| formula | space group | system | functional | cell volume per atom [Å^3/atom] | observed |
|---|---|---|---|---|---|
| CuCr2S4 | Fd-3m | at 1.5 GPa | SevenNet-l3i5 (machine-learned potential) | 17 | CuCr2S4 (Fd-3m) at ambient pressure: volume 16.91 Å³/atom (diffraction) |
| AuCsSe | Cmcm | - | PBEsol | 35 | volume 35.34 Å³/atom (diffraction) |
| MoO<sub>5</sub>W | Amm2 | - | PBEsol | 13 | - |
| CeO<sub>2</sub> | I4<sub>1</sub>/amd | - | PBE | 18 | CeO2 (Fm-3m): volume 13.20 Å³/atom (diffraction) |
| AlCu<sub>3</sub> | P6<sub>3</sub>/mmc | - | EAM (force field) | 12 | - |
| Hf3ZrO8 | P-42m | - | revTPSS | 11 | - |
| AlAuCl<sub>4</sub> | R-3m | - | LDA | 20 | - |
| C<sub>4</sub>NbSi<sub>3</sub> | Cmmm | - | PBE | 9 | - |
| SeSn | Pm-3m | - | PBEsol | 23 | SeSn (Fm-3m): volume 27.27 Å³/atom (diffraction) |
| C<sub>5</sub>GeSi<sub>5</sub>Sn | R3 | biaxially strained by -2% in the (0001) plane | PBE | 12 | - |
| Cd<sub>3</sub>S<sub>3</sub>SeZn | P3m1 | - | PBE | 25 | - |
| GeSi3O8 | P312 | P312 order with 50% unlike pairs | MACE-MPA-0 (machine-learned potential) | 17 | - |
| MoTe<sub>4</sub>Ti | P-6m2 | biaxially strained by +1.2% in the (0001) plane | LDA | 25 | - |
| PbZn | Pmma | - | r²SCAN | 25 | - |
| O<sub>9</sub>Sn<sub>3</sub>Sr<sub>2</sub>Zn | P4/mmm | external pressure of 4.5 GPa | PET-OMAD-S (machine-learned potential) | 13 | - |
| AlAs<sub>2</sub>Ga | Cm | - | AM05 | 23 | - |